Computed values

| formula | space group | method | V/N [Å^3/atom] | experimental value |
|---|---|---|---|---|
| monoclinic Ga2S3 | Cc | GGA-PBE | 22.9 | volume 21.34 Å³/atom (294 K, diffraction) |
| Y3AlO6 | R3 | SevenNet-0 (machine-learned potential) | 13.1 | - |
| Zr3C2 | #167 | PET-OMAD-S (machine-learned potential) | 15.1 | - |
| Ti2N2O | #36 | MACE-MPA-0 (machine-learned potential) | 16.9 | - |
| Pb5S3Se2 | R-3m | PET-OMat-S (machine-learned potential) | 28.2 | - |
| Ta2VC3 | Immm | PET-OMat-S (machine-learned potential) | 10.6 | - |
| Pb2SSe | #156 | PET-MAD-S 1.6 (machine-learned potential) | 28.6 | - |
| Hf2VC3 | #71 | PET-OMat-S (machine-learned potential) | 11.4 | - |
| NaLiCu2O2 | Immm | MACE-MPA-0 (machine-learned potential) | 14.1 | - |
| CdHg3Te4 | P-43m | r2SCAN meta-GGA | 35.5 | - |
| Ca3Au3PSb2 | #174 | PET-OMat-S (machine-learned potential) | 23.3 | - |
| Na6B2Se5S | #1 | r2SCAN meta-GGA | 23.0 | - |